Calculated properties

- rhombohedral Ca3SiO5, uniaxial strain ε = +0.5% along [0001]: DFT-HSE06 theoretical min. direct gap 4.838 eV
- rhombohedral BaSrS2O8 [R-3], at 10 GPa: PBEsol0+SOC (remark: without LO-TO splitting) highest phonon wavenumber at q = 0 (without LO–TO splitting) 1233 cm^-1
- In3Al2P2As3 [R3m]: EV93 (remark: doubtful) ε∞ (isotropic average) 9.586, orientationally averaged refractive index in the long-wavelength limit 3.096
- MgHg2Zn3S6 [P3m1], at 1 GPa: DFT-HSE06 (remark: without LO-TO splitting) highest phonon wavenumber at q = 0 (without LO–TO splitting) 393 cm^-1
- tetragonal Ba2AgCuTe2F2 [P-4m2], at 3 GPa: DFT-r2SCAN V/N 22.8 Å3/atom
- Li2PbGeS4 [I-42m]: MS0 formation enthalpy -0.90 eV per atom
- Pd3Hg [I4/mmm], on the lattice of Pd3In: PET-OMAD-S (machine-learned potential) (remark: without LO-TO splitting) highest phonon wavenumber at q = 0 (without LO–TO splitting) 200 cm^-1
- half-Heusler MgPtSn: DFT-HSE06 (remark: without LO-TO splitting) highest phonon wavenumber at q = 0 (without LO–TO splitting) 240 cm^-1
- hexagonal CaH2, initially P63/mmc: SCAN+rVV10 relative energy E_rel (reference: Pnma structure) 57.58 meV per atom
- cubic MnNi7 [Fm-3m], -2.25% (001) biaxial strain, out-of-plane dimension fixed: DFT-HSE06 (remark: doubtful: the cells may be in different spin or electronic states, so their differences needn't come from the stated change) wavenumber of the lowest-lying optical phonon at the Brillouin zone centre (negative if imaginary) 152.0 cm^-1
- delafossite YCuO2 [R-3m], uniaxial strain ε = +2% along [11-20]: DFT-HSE06 theoretical min. direct gap 3.987 eV
- monoclinic Cu2In2STe3 [C2]: HISS+SOC harmonic mean of the directional hole effective masses 0.224 m0
- tetragonal W4MoAl [P4/mmm]: PET-MAD-S 1.6 (machine-learned potential) K0 220 GPa
- orthorhombic RbKNa2SeS [Imm2]: MACE-MPA-0 (machine-learned potential) V/N 29.2 Å3/atom
- orthorhombic GaAl2N3 [Imm2]: DFT (LDA) theoretical min. direct gap 3.364 eV; vs expt.: GaAl2N3 (alloy, P63mc): band gap 4.87 eV (film, optical transmittance and reflectance)
- hexagonal KIF2 [P6_3/mmc]: DFT-PBEsol V/N 25.7 Å3/atom
- zincblende InP, [001]–[110] shear strain: +1.8%: HSEsol (remark: without LO-TO splitting) highest phonon wavenumber at q = 0 (without LO–TO splitting) 310 cm^-1; vs expt.: unstrained InP (zinc blende, F-43m): highest zone-centre phonon 305 cm⁻¹ (single crystal, 300 K, Raman scattering)
- rhombohedral Pb3MgSe4 [R-3m]: DFT-PBEsol (remark: doubtful) κL perpendicular to c at 300 K 0.980 W/(m K), c-axis phonon thermal conductivity κph at T = 300 K 1.194 W/(m K)
- tetragonal TaW2Mo3 [P4/mmm]: DFT-r2SCAN room-temperature resistivity 4.9 micro-ohm cm
- hexagonal Zr3RhPd2Al3 [P-62m]: DFT-r2SCAN formation enthalpy -0.84 eV per atom
- Ce6IrO12 [R-3]: DFT-HSE06 net magnetization 0.16 μB per atom
- InGa2N2As [P3m1], +3.6% biaxial strain in the (10-10) plane, other dimensions held: DFT-r2SCAN (remark: without LO-TO splitting) highest phonon wavenumber at q = 0 (without LO–TO splitting) 592 cm^-1
- rhombohedral LiN3 [R-3m]: mBJ (remark: doubtful) harmonic mean of the directional hole effective masses 2.362 m0
- tetragonal Hf2TaWC4 [I4/mmm]: TPSS density of states N(E) averaged over approximately EF ± 0.2 eV 0.279 states/eV per atom
- monoclinic PbSi3C3Sn [Pm]: DFT-PBEsol wavenumber of the lowest-lying optical phonon at the Brillouin zone centre (negative if imaginary) 67.39 cm^-1
- trigonal BaSi2 [P-3m1], biaxial ε∥ = -0.75%, (0001) plane: DFT-r2SCAN basal-plane resistivity due to electron-phonon scattering at 300 K 27.44 micro-ohm cm, phonon resistivity ρph parallel to c at T = 300 K 45.62 micro-ohm cm, electron-phonon coupling constant λ 0.337, electron mean free path λ (300 K) 9.389 nm
- hexagonal LaIr3Pt2 [P6/mmm], using the LaIr3Ni2 cell parameters: DFT-PBEsol density of states N(E) averaged over approximately EF ± 0.2 eV 0.692 states/eV per atom, direction-averaged Drude plasma frequency 5.356 eV, basal-plane Drude plasma energy ħω_p 5.150 eV, unscreened plasma frequency along c 5.746 eV, direction-averaged resistivity scaling figure of merit (ρ0λ) 9.722 10⁻¹⁶ Ω m², ρλ figure of merit for basal-plane transport 9.864 10⁻¹⁶ Ω m²
- tetragonal Rb2SeCl4IBr [I4mm]: DFT-PBEsol electron effective mass 0.40 m0
- orthorhombic Pb4SnS3Se2 [Imm2], biaxial ε∥ = -2%, (100) plane: rev-vdW-DF2 E(ε) − E(0) 7.030 meV per atom, mean in-plane stress (negative in compression) -2.052 GPa
- monoclinic Li4H2O2BrCl [Pm]: SevenNet-l3i5 (machine-learned potential) wavenumber of the lowest-lying optical phonon at the Brillouin zone centre (negative if imaginary) 42.47 cm^-1
- monoclinic SrZnSeO5 [C2/c], using the SrZnTeO5 cell parameters: HISS (remark: without LO-TO splitting) highest phonon wavenumber at q = 0 (without LO–TO splitting) 729 cm^-1
- monoclinic In2Al2N3As [Cm]: DFT-PBEsol V/N 15.5 Å3/atom